ZrNi4As2 (P42/mnm), (001)-oriented surface, 9.3 Å thick
functional: DFT-PBEsol
surface energy γ: 1.9 J/m^2

InGa3Se3S (P3m1), Cd substituting for Ga (site 1 of 3), 16.7% Cd
functional: r2SCANh+D4
computed maximum gap around the Fermi energy: 0.539 eV
computed energy separation between the highest filled and lowest empty states: 0.000 eV

Ba2ZrTaO6 (Fm-3m)
functional: MACE-MPA-0 (machine-learned potential)
B0: 147 GPa

Li4Mg3Bi (Im-3m)
functional: DFT-PBE
computed band gap Eg: 0.0 eV

ordered Ga0.6Al0.4N (I-4m2), Pb-for-Ga substitution (site 2 of 2), 1 out of 15
functional: DFT (LDA)
remark: doubtful: it includes the strain energy of another functional's geometry
substitution energy E_sub: 4.4 eV

MgCd4Se3Te2 (Cm)
functional: PBE0@PBE
computed maximum gap around the Fermi energy: 2.259 eV
computed energy separation between the highest filled and lowest empty states: 2.259 eV

IrPt (C2/m), (100)-oriented surface, 9.0 Å thick
functional: MACE-MPA-0 (machine-learned potential)
surface energy γ: 2.0 J/m^2

Sb2Te3, neutral vacant Te site (6-fold site) in a sheet, Sb-rich, in-plane εxx = εyy = -2%, 45 atoms per cell
functional: DFT-PBE
defect formation enthalpy ΔHf: 1.3 eV

α-Mn3O4, Fe-for-Mn substitution (site 1 of 2), 1 out of 12
functional: WC
remark: doubtful: it includes the strain energy of another functional's geometry
substitution energy E_sub: 0.6 eV

ordered AlP0.5Sb0.5 (R3m), neutral vacant Al site (next to 1 P and 3 Sb), supercell size: 28 atoms, reference: pure elements
functional: DFT-PBE
remark: doubtful
defect formation enthalpy ΔHf: 1.9 eV

δ-WN (P-6m2), (11-20) surface, 10.0 Å film
functional: DFT-PBE
work function φ: 4.5 eV
observed: WN (phase not stated): work function 5 eV

WGeSi (I4mm), In-for-Si substitution, 1 out of 9
functional: DFT-PBE
remark: doubtful: it includes the strain energy of another functional's geometry
substitution energy E_sub: 1.7 eV

Ga4Se3S (P3m1), neutral Ga vacancy (site 1 of 4), 32-atom cell, from the pure elements
functional: rev-vdW-DF2
remark: doubtful: it includes the strain energy of another functional's geometry
defect formation enthalpy ΔHf: 2.2 eV

InAs, (110) film, about 9 Å thick, with P for the outermost As
functional: DFT-PBEsol
ionization potential: 5.1 eV

NbMoN2 (P-3m1), Mn-for-Mo substitution, 1 out of 8
functional: DFT-PBEsol
substitution energy E_sub: -0.5 eV

BaSrTi2O6 (Pmm2)
functional: HSEsol
computed maximum gap around the Fermi energy: 3.299 eV
computed energy separation between the highest filled and lowest empty states: 3.299 eV
observed: BaSrTi2O6 (alloy, Pm-3m): band gap 3.46 eV (film, optical absorption edge)

ordered CdS0.5Se0.5 (P3m1), neutral vacant Se site (site 3 of 3), supercell size: 36 atoms, reference: pure elements
functional: MACE-MPA-0 (machine-learned potential)
defect formation enthalpy ΔHf: 2.8 eV

MoB2 (P63/mmc), neutral vacant B site (site 3 of 3), supercell size: 48 atoms, chemical potential limit: B-rich
functional: rev-vdW-DF2
remark: doubtful: it includes the strain energy of another functional's geometry
defect formation enthalpy ΔHf: 0.6 eV

SiGe5C6 (P31m)
functional: GFN1-xTB (tight binding)
aggregate compressional wave velocity VP: 7.564 km s⁻¹
transverse sound velocity vt of the polycrystalline aggregate: 4.428 km s⁻¹
Debye temperature from elastic constants: 627.2 K

GaAlP2 (R3m), (11-20) surface, 3.9 Å film
functional: DFT-PBE
remark: doubtful: it includes the strain energy of another functional's geometry
surface energy γ: 0.7 J/m^2

ordered Ta0.4Nb0.6N (Amm2), (010)-oriented surface, 22.2 Å thick
functional: WC
remark: doubtful: it includes the strain energy of another functional's geometry
surface energy γ: 3.5 J/m^2

beta-HgS, (110)-oriented surface, 6.2 Å thick
functional: DFT-PBEsol
surface energy γ: 0.3 J/m^2

TaP2 (C2/m)
functional: DFT-PBEsol
E_form: -0.8 eV/atom

In3Al2As5 (R3m), (11-20) surface, 4.2 Å film
functional: DFT-r2SCAN
ionization potential: 5.6 eV

MoSSe, P-for-S substitution in a sheet, dopant: P, 12.5%
functional: DFT-PBE
computed maximum gap around the Fermi energy: 1.213 eV
computed energy separation between the highest filled and lowest empty states: 0.072 eV

As2S3, two-dimensional (2D) nanosheet
functional: DFT-HSE06
conduction band minimum below the vacuum level: 3.5 eV

AgHF2 (R-3m), neutral F interstitial, 52-atom cell, from the pure elements
functional: DFT-PBEsol
remark: doubtful: it includes the strain energy of another functional's geometry
defect formation enthalpy ΔHf: -1.0 eV

Ni3Cl5Br (Cm)
functional: TASK
net spin moment: 0.7 μB/atom

ScInO3 (R-3)
functional: RPBE
effective mass of electrons: 0.47 m0

layered hexagonal AlN (P63/mmc), (0001)-oriented surface, 10.5 Å thick
functional: DFT (LDA)
ionization potential: 5.7 eV
observed: AlN (P63mc): ionisation energy 9.5 eV (air-exposed epitaxial film, unchanged after sputter and anneal, synchrotron ARUPS)

CdZnO2 (P3m1), Y substituting for Zn, 1 in 9
functional: DFT-PBEsol
lattice parameter a: 3.412 Å
lattice constant c: 5.669 Å
mean dopant-site bond length (CN = 4): 2.154 Å
relative change in mean atomic volume: 2.569 %

Sc2Co (I4/mcm)
functional: SevenNet-l3i5 (machine-learned potential)
volume: 19 Å³/atom
observed: volume 19.04 Å³/atom (diffraction)